First-principles data

PBEsol+SOC predicts that Rb2V2Br5Cl (Amm2) (remark: not the ground state) has a maximum local spin moment of 2.610 μ_B and a maximum magnitude of the site-projected orbital moment of 0.009 μ_B. MS-B86bl gives AgAu$_{6}$Li (No. 65) a calculated band-gap energy of 0.00 eV. DFT-PBEsol gives As$_{2}$Si$_{2}$TaTi (No. 99) a formation energy of -0.67 eV atom⁻¹. r2SCAN+D3(BJ) gives bismuth sulfobromide (BiSBr) (No. 11) a V/N of 31.1 Å3/atom. In the lab, BiSBr (Pnma) shows a volume of 26.00 Å³/atom (diffraction). DFT-PBEsol predicts that YTaN2 (R-3m) has a θ$_{D}$^el of 552.4 K. RPA@r2SCAN gives ordered TiRhAs$_{0.5}$P$_{0.5}$ (No. 115) a formation energy of -0.93 eV atom⁻¹. hybrid DFT (HSE06) predicts that B$_{6}$Ta$_{2}$W (No. 166) (remark: doubtful: the cell and its end members may not have kept one structure) has a mixing enthalpy with respect to P6/mmm TaB$_{2}$ and P6/mmm WB$_{2}$ of 2.758 meV atom⁻¹. HISS gives MgB2GeN4 (I-42m) (-1.2% uniaxial strain along [100]) a calculated smallest valence-to-conduction band gap at the same k-point of 5.267 eV.